tetragonal HfO2
functional: PBE0@PBE
theoretical minimum direct band gap: 7.227 eV
measured: HfO2 (monoclinic, P21/c): smallest direct gap 5.61 eV (powder, 300 K, diffuse reflectance)